| crystal | symmetry | case | theory | remark | result | expt. |
|---|---|---|---|---|---|---|
| Fe$_{2}$RhCo | P4/mmm, tetragonal | strained +3.38% in shear between [100] and [001] | PW91 | - | D(E) averaged from about 0.2 eV below to about 0.2 eV above E$_{F}$ 0.894 states/eV per atom; average band velocity magnitude at E$_{F}$ 2.741 10⁵ m/s; degree of spin polarisation around E$_{F}$ -64.87 %; largest local magnetic moment (spin contribution) 2.874 μB | - |
| BaSrZr$_{2}$O$_{6}$ | P4/mmm, tetragonal | strained +1.8% in shear between [100] and [001] | HSE06@PBE | - | calculated minimum direct energy gap 5.102 eV | - |
| PbSrRu$_{2}$O$_{6}$ | Amm2, orthorhombic | - | MACE-MPA-0 (machine-learned potential) | - | volume 13 Å3/atom | - |
| Ga$_{2}$AlNP$_{2}$ | Imm2, orthorhombic | at 20 GPa | SevenNet-0 (machine-learned potential) | - | lowest zone-center optical phonon frequency (negative if imaginary) 80.97 cm^-1 | - |
| cubic Hf$_{3}$N$_{4}$ | I$\bar{4}$3d, cubic | +1% biaxial strain parallel to (111) | PET-MAD-S 1.6 (machine-learned potential) | - | total energy per atom referenced to zero strain 1.724 meV per atom; mean in-plane stress σ$_{∥}$ (positive = tensile) 2.558 GPa | - |
| wurtzite InP | P6$_{3}$mc, hexagonal | - | PBE0 | - | calculated minimum direct energy gap 2.034 eV | InP (P63mc): band gap = 1.42 eV (nanostructure, 300 K, photoluminescence) |
| MgO | Fm-3m | -0.8% uniaxial strain along [111] | rigid-ion Morse (force field) | - | volume 9 Å3/atom | unstrained MgO (Fm-3m): volume = 9.34 Å³/atom (diffraction) |
| Cd2PtZn | P4/mmm | - | RPBE | doubtful: it includes the strain energy of another functional's geometry | heat of formation -0.1 eV per atom | - |
| Ga2TeSe | P-6m2 | -1% uniaxial strain along [11-20] | PBE+D3(BJ) | - | total energy per atom referenced to zero strain 0.746 meV per atom; uniaxial stress (tension positive) -0.761 GPa | - |
| AgC$_{12}$ | P6/mmm, hexagonal | - | vdW-DF-cx | doubtful: it relaxed to a cell whose proportions differ from the given one's by over 8% | heat of formation 0.3 eV per atom | - |
| B2 BeNi | - | -1.6% biaxial strain parallel to (001) | PBEsol | - | lowest zone-center optical phonon frequency (negative if imaginary) 499.9 cm^-1 | - |
| W$_{2}$SSe$_{2}$Te | P3m1, trigonal | ordered, space group P3m1, 5% unlike pairs | PET-MAD-S 1.6+D3(BJ) (machine-learned potential) | - | volume 21 Å3/atom | - |
| Mo$_{3}$Ru$_{3}$P$_{2}$ | Pm, monoclinic | - | PET-MAD-S 1.6 (machine-learned potential) | - | heat of formation -0.2 eV per atom | - |
| Ti | Fm$\bar{3}$m, cubic | - | PET-OMat-S (machine-learned potential) | - | polycrystalline shear modulus in the Voigt-Reuss-Hill approximation 34.29 GPa; VRH-averaged elastic modulus E 90.72 GPa; second-order elastic constant C$_{11}$ 116.0 GPa; second-order elastic constant C$_{12}$ 70.09 GPa; second-order elastic constant C$_{44}$ 44.87 GPa | Ti (P63/mmc): Young's modulus = 103 GPa (298 K, wire); Ti (α, P63/mmc): shear modulus = 42 GPa (300 K) |
| Li2AuGa | F-43m | - | LDA | - | D(E) averaged from about 0.2 eV below to about 0.2 eV above E$_{F}$ 0.285 states/eV per atom; average band velocity magnitude at E$_{F}$ 10.60 10⁵ m/s | - |
| cubic perovskite BaTiO$_{3}$ | - | +4.5% axial strain along [001] at fixed cross-section | WC | - | electron effective mass m* 0.61 m0 | BaTiO3 (P4mm): electron mass = 6.5 m_e (n-type) |
| Lu$_{2}$Hf$_{2}$O$_{7}$ | Fd$\bar{3}$m, cubic | using the Lu$_{2}$Ti$_{2}$O$_{7}$ cell parameters | PBEsol | - | average nearest-neighbor distance ⟨d$_{NN}$⟩ 2.042 angstrom; ⟨d⟩ from the Hf site to its 6 NNs 2.002 angstrom | - |
| FeB | Pnma, orthorhombic | +2.4% uniaxial deformation along [010] | r2SCAN | - | D(E) averaged from about 0.2 eV below to about 0.2 eV above E$_{F}$ 0.628 states/eV per atom; degree of spin polarisation around E$_{F}$ -28.71 %; largest local magnetic moment (spin contribution) 1.818 μB | unstrained FeB (Pnma): ordered moment = 1.1 μB (for Fe, 4 K, magnetisation) |
| MgCrFeO$_{4}$ | C2/c, monoclinic | - | PBE+U | - | heat of formation -2.4 eV per atom | - |
| PtCu | C2/m, monoclinic | R$\bar{3}$m atomic arrangement | LDA | - | calculated band gap 0.0 eV | - |
| InGa$_{3}$Al$_{3}$P$_{7}$ | Cm, monoclinic | - | PBEsol | doubtful | electron effective mass m* 0.36 m0 | - |
| MnPtGa | P63/mmc | -0.8% biaxial strain in the (0001) plane | LDA | - | net magnetization 1.1 μB per atom | unstrained MnPtGa (Ni2In type, P63/mmc): saturation moment per atom = 0.8767 μB (powder, 4 K, VSM magnetometry) |
| L10 CoPt | P4/mmm | at 3 GPa | r2SCAN | - | calculated band gap 0.0 eV | CoPt (phase not stated) at ambient pressure: band gap = 0 eV (metallic, no gap) |
| InNiZrF7 | Cmcm | - | PBE+U | - | heat of formation -3.1 eV per atom | - |